formula	symmetry	system	functional	remark	result	expt.
GeSi11	Cm	neutral Si interstitial, 36-atom cell, Si-rich	DFT-PBE	doubtful: it includes the strain energy of another functional's geometry	formation enthalpy 3.41 eV	-
TlBiTe2	R-3m	(11-20) surface, 6.7 Å film	DFT-PBEsol	-	WF 4.38 eV	-
triclinic SnGeBi$_4$Te$_8$	P-1	Br$_\text{Te}$ (site 2 of 4), site fraction 1/16	SevenNet-0 (machine-learned potential)	doubtful: it includes the strain energy of another functional's geometry	substitution energy E$_{sub}$ -0.65 eV	-
B2 NiAl	Pm-3m	(110) surface, 8.2 Å film	PET-OMat-S (machine-learned potential)	-	γ$_{surf}$ 1.55 J/m2	-
rhombohedral MgZn$_4$S$_4$Se	R3m	(11-20) face, 7.8 Å thick layer	DFT-PBE	-	E$_{vac}$ − E$_{VBM}$ 6.16 eV	-
orthorhombic calcium fluoride	Pnma	(010) face, 3.6 Å thick layer	DFT-PBE	-	E$_{vac}$ − E$_{VBM}$ 9.14 eV	CaF2 (Fm-3m): ionisation energy = 11.96 eV (printed as work function, counted from valence band top)
monoclinic Ga$_2$Al$_2$SiO$_8$	C2/m	(001) face, 14.9 Å thick layer	r2SCAN+D4	-	γ$_{surf}$ 1.93 J/m2	-
beta-tin nitride	-	(0001) face, 8.6 Å thick layer	rev-vdW-DF2	-	E$_{vac}$ − E$_{VBM}$ 5.89 eV	Sn3N4 (Fd-3m): ionisation energy = 5.9 eV (film)
rhombohedral Cd$_2$Zn$_3$S$_4$Te	R3m	-	PET-OMat-S (machine-learned potential)	-	volume per atom 24.2 A^3/atom	-
monoclinic Al$_4$PAs$_2$Sb	Cm	(010) face, 6.1 Å thick layer	hybrid DFT (HSE06)	doubtful: the step to a band edge, which was taken from another method's bands, may not hold here	electron affinity 4.94 eV	-
orthorhombic nickel monosilicide	Pmmn	(100) face, 7.4 Å thick layer	DFT-PBE	doubtful: it includes the strain energy of another functional's geometry	γ$_{surf}$ 1.50 J/m2	-
trigonal Cd$_2$ZnTe$_3$	P3m1	-	HSE06@PBE	-	calculated largest energy gap near the Fermi level 1.282 eV; calculated HOMO-LUMO gap 1.282 eV	-